{"formula": "HfVS4", "sg": "P-4m2", "xc": "PBEsol", "net magnetic moment μ [μB per atom]": 0.17}
{"formula": "Y4Te2Se", "sg": "R-3m", "xc": "PBE", "V/N [Å3/atom]": 29.1}
{"formula": "gallium(III) nitride (GaN)", "case": "(11-20)-plane biaxial strain: +1.5%", "lab value": "unstrained GaN (P63mc): volume = 11.52 Å³/atom (diffraction)", "xc": "Stillinger-Weber (force field)", "V/N [Å3/atom]": 11.7}
{"formula": "Y2PdInSn4", "sg": "P4/mmm", "xc": "PBE", "D(E) averaged from about 0.2 eV below to about 0.2 eV above EF [states/eV per atom]": 0.500}
{"formula": "Ni3Ga", "sg": "Fm-3m", "xc": "LDA", "D(E) averaged from about 0.2 eV below to about 0.2 eV above EF [states/eV per atom]": 0.728, "avg. Fermi velocity vF [10⁵ m/s]": 3.252}
{"formula": "PbSrSn2O6", "sg": "I-42m", "xc": "r2SCAN", "calculated Eg (direct) [eV]": 2.671}
{"formula": "GeSi4", "sg": "R3m", "case": "+1.12% shear, axes [11-20] and [1-100]", "xc": "PBEsol", "remark": "doubtful", "electron effective mass m* [m₀]": 0.27}
{"formula": "MgCu2O4", "sg": "I4_1/amd", "xc": "PBE", "V/N [Å3/atom]": 12.0}